Computed values

With PBEsol, we obtain for the TiVO4 (100) surface [P-42_1m] (t_film = 4.6 Å) a D(E) averaged from about 0.2 eV below to about 0.2 eV above EF of 0.386 states/eV per atom, an electron spin polarization in an energy window around EF of 93.67 % and a maximum local spin moment of 0.642 Bohr magnetons.

Calculations on delta-WN with PBE yield a density of states at the Fermi energy of 0.512 states/eV per atom and a Fermi velocity averaged over the Fermi surface of 7.033 10⁵ m/s.

With PET-OMat-S (machine-learned potential), we obtain for the (001) surface of In2WO6 [P42/mnm] (19.3 Å film) a surface energy of 1.2 J m-2.

Calculations on In2Ga3AlAs6 [Pm] with PBEsol yield a unit-cell edge length a of 7.128 angstrom, a unit cell dimension b of 4.115 angstrom and a length of lattice vector c of 10.06 angstrom.

With PBE, we obtain for CrTiZrN3 [Imm2] a formation enthalpy of -1.3 eV/atom.

Calculations on the (110) surface of C [Fd-3m] (3.8 Å film, hydrogen-capped) with HSE06@PBE yield an EA of 0.9 eV.

With PBEsol, we obtain for the hcp Cd (0001) surface (t_film = 13.2 Å) an average nearest-neighbor distance of 2.994 angstrom, a slab thickness between the outermost nuclei of 10.61 angstrom and a smallest interatomic separation of 2.994 angstrom.

With PBE+D3(BJ), we obtain for ordered Al0.5Ga1.5O3 [R3] (remark: doubtful: it includes the strain energy of another functional's geometry) a formation enthalpy of -2.2 eV/atom.

Calculations on a 2D slab of Nb3SnS8 with GFN1-xTB (tight binding) yield a D(E) averaged from about 0.4 eV below to about 0.4 eV above EF of 0.803 states/eV per atom.

With PBEsol, we obtain for the PtNiSi2 (100) surface [Pmn2_1] (t_film = 8.8 Å) a work function of 5.0 eV.

With PBE, we obtain for TiCrH [Amm2] a formation enthalpy of -0.1 eV/atom.

With PBE, we obtain for the (110) surface of ZrSiO4 [I41/amd] (7.0 Å film) (remark: doubtful: it includes the strain energy of another functional's geometry) a surface energy of 1.1 J m-2.

With r2SCAN, we obtain for the (100) surface of β-SbO2 [C2/c] (8.7 Å film) a surface energy of 1.3 J m-2.

With revPBE, we obtain for the (10-10) surface of WAs [P63mc] (7.9 Å film) a work function of 4.4 eV.

Calculations on a neutral V vacancy in Nb2VTiN4 [P-3m1] (32-atom cell) with PBE yield a D(E) averaged from about 0.4 eV below to about 0.4 eV above EF of 0.498 states/eV per atom, an electron spin polarization in an energy window around EF of 11.82 %, a total magnetic moment per cell of 3.308 Bohr magnetons and a maximum local spin moment of 0.836 Bohr magnetons.

With PBE, we obtain for the ordered Ta0.5Nb0.5Bi (010) surface [Imm2] (t_film = 7.8 Å) an average nearest-neighbor distance of 2.832 angstrom, a slab thickness between the outermost nuclei of 8.508 angstrom and a smallest interatomic separation of 2.589 angstrom.

With PBEsol, we obtain for the CoTa2O6 (001) surface [P4_2/mnm] (t_film = 18.0 Å) a work function of 5.4 eV.

Calculations on Hg5SeTe4 [Cm] with PBEsol yield a volume per atom of 34 Å³/atom.

Calculations on the PtAu (10-10) surface [R-3m] (t_film = 5.7 Å) with PBEsol yield a D(E) averaged from about 0.2 eV below to about 0.2 eV above EF of 1.032 states/eV per atom.

Calculations on InGaO3 [R3c] with LDA (remark: doubtful: it includes the strain energy of another functional's geometry) yield a ΔH_mix relative to In2O3 (R-3c) and Ga2O3 (R-3c) of 19.96 meV/atom.

With rigid-ion Morse (force field), we obtain for the ordered Ge0.5Sn0.5O2 (001) surface [P2_1/c] (t_film = 5.1 Å) a surface energy of 1.9 J m-2.

With rSCAN, we obtain for Cs3KF4 [Pm-3m] (remark: doubtful: it includes the strain energy of another functional's geometry) a formation enthalpy of -2.8 eV/atom.

Calculations on fcc Ca with PBE (remark: doubtful: differences from other cells or methods may come from unequal k-meshes, smearings or other settings) yield a Hill-averaged shear modulus GH of 8.25 GPa, an E_VRH of 21.41 GPa, a single-crystal elastic constant C11 of 22.39 GPa, a single-crystal elastic constant C12 of 15.28 GPa, a single-crystal elastic constant C44 of 14.34 GPa and a Hill-averaged Poisson ratio of 0.298. When it is measured, the shear modulus is 7.36 GPa (fcc, 298 K, annealed), the Young's modulus is 20 GPa (fcc), the C11 is 27.8 GPa (inelastic neutron scattering), the C12 is 16 GPa (single crystal), the C44 is 16.3 GPa (fcc, single crystal, 295 K) and the Poisson's ratio is 0.31 (348 K).

Calculations on a neutral Ag interstitial (Ag(i)) in rock-salt AgCl [Fm-3m] (supercell size: 32 atoms) with PBE yield a largest host-atom relaxation distance of 0.396 angstrom.